DFT results

Task: estimate the PBE+D3(BJ) result for TaZrSe₄ (C2/c, monoclinic).
Answer: volume 22.4 Å³ per atom

Q: What does PBEsol+D3(BJ) give for InGaN2 (P-4m2)?
A: The volume is 13.3 Å³ per atom.

Task: estimate the GFN1-xTB (tight binding) result for TiMo₂ReS₈ (Pmm2, orthorhombic) (remark: doubtful: it relaxed to a cell whose proportions differ from the given one's by over 8%).
Answer: volume 17.4 Å³ per atom

Q: What does CHGNet 0.3.0 (machine-learned potential) give for CuAlTe2 (I-42d)?
A: The volume is 28.0 Å³ per atom.

Task: estimate the DFT (r2SCAN) result for Ga₄AlSb₅ (Imm2, orthorhombic).
Answer: volume 29.0 Å³ per atom

Q: What does DFT (PBEsol) give for Cd₂HgZnS₄ (Amm2, orthorhombic)?
A: The volume is 23.5 Å³ per atom.

When TiO2 (P21/c) is measured, the volume is 8.68 Å³/atom (diffraction).
Task: estimate the DFT (r2SCAN) result for baddeleyite-type titanium(IV) oxide (P2₁/c, monoclinic).
Answer: volume 9.7 Å³ per atom

Task: estimate the DFT (PBEsol) result for rock-salt BaO (Fm-3m).
Answer: volume 20.7 Å³ per atom

Task: estimate the DFT (PBEsol) result for Hf8C5 (R-3m).
Answer: volume 14.9 Å³ per atom

Experimentally, GeO2 (P3221) has a volume of 13.54 Å³/atom (298 K, diffraction).
Q: What does MACE-MPA-0+D3(BJ) (machine-learned potential) give for α-quartz GeO2 (P3221)?
A: The volume is 13.8 Å³ per atom.

Q: What does DFT (PBEsol) give for Ti₄NbRu₅ (P4/m, tetragonal)?
A: The volume is 14.4 Å³ per atom.

Task: estimate the SCAN result for CdHgZr₂S₆ (R32, rhombohedral).
Answer: volume 22.5 Å³ per atom

In the lab, SnF2 (P212121) shows a volume of 18.11 Å³/atom (diffraction).
Q: What does DFT (PBEsol) give for gamma-tin difluoride (P4₁2₁2, tetragonal)?
A: The volume is 17.5 Å³ per atom.

Task: estimate the DFT (r2SCAN) result for TaNbO₄ (Pmmm, orthorhombic).
Answer: volume 11.8 Å³ per atom

Task: estimate the DFT (LDA) result for InAl₃As₂Sb₂ (Pm, monoclinic).
Answer: volume 26.4 Å³ per atom

Q: What does MACE-MPA-0 (machine-learned potential) give for C40 niobium digermanide?
A: The volume is 16.3 Å³ per atom.

Task: estimate the MACE-MPA-0 (machine-learned potential) result for Mn₃Ge (P6₃/mmc, hexagonal).
Answer: volume 11.9 Å³ per atom

Q: What does SevenNet-0 (machine-learned potential) give for Ga5Al3N3Sb4As (P3m1)?
A: The volume is 21.2 Å³ per atom.

Q: What does PBE+D3(BJ) give for NbW₃S₅Se₃ (Cm, monoclinic)?
A: The volume is 18.4 Å³ per atom.

Task: estimate the DFT (PBEsol) result for Cd₃HgS₄ (Cm, monoclinic).
Answer: volume 25.0 Å³ per atom

Q: What does DFT (PBEsol) give for niobium monophosphide (I4₁md, tetragonal)?
A: The volume is 15.5 Å³ per atom.

When BaAgAs (P63/mmc) is measured, the volume is 27.32 Å³/atom (diffraction).
Task: estimate the DFT (PBEsol) result for BaAgAs (P6₃/mmc, hexagonal).
Answer: volume 26.9 Å³ per atom

Q: What does PET-OMAD-S (machine-learned potential) give for In₄P₃N (P4̄3m, cubic)?
A: The volume is 22.6 Å³ per atom.

Q: What does PET-OMat-S (machine-learned potential) give for Ge₃C₂ (Cm, monoclinic)?
A: The volume is 14.2 Å³ per atom.

Q: What does DFT (PBEsol) give for Ba₂CuO₃ (Immm, orthorhombic)?
A: The volume is 16.7 Å³ per atom.

Task: estimate the DFT (PBE) result for Cs₄BiNbBr₉Cl₃ (Cm, monoclinic).
Answer: volume 40.7 Å³ per atom

Experiment gives CdS (F-43m) a volume of 24.81 Å³/atom (diffraction).
Q: What does PET-OMat-S+D3(BJ) (machine-learned potential) give for rocksalt cadmium monosulfide (Fm3̄m, cubic)?
A: The volume is 20.0 Å³ per atom.

Q: What does DFT (r2SCAN) give for Ga₄AlAsPSb₃ (P1, triclinic)?
A: The volume is 25.7 Å³ per atom.

Q: What does PBE+D3(BJ) give for VSn₂S₃Se₃ (Cm, monoclinic)?
A: The volume is 22.4 Å³ per atom.

Q: What does r2SCAN+D3(BJ) give for AlGaN₂ (P4̄m2, tetragonal)?
A: The volume is 10.8 Å³ per atom.

Task: estimate the MACE-MPA-0 (machine-learned potential) result for MgCd₄Te₅ (Imm2, orthorhombic).
Answer: volume 36.4 Å³ per atom

Measurements on ZrN (Fm-3m) find a volume of 11.99 Å³/atom (diffraction).
Task: estimate the DFT (PBE) result for rocksalt zirconium(III) nitride (Fm3̄m, cubic).
Answer: volume 12.1 Å³ per atom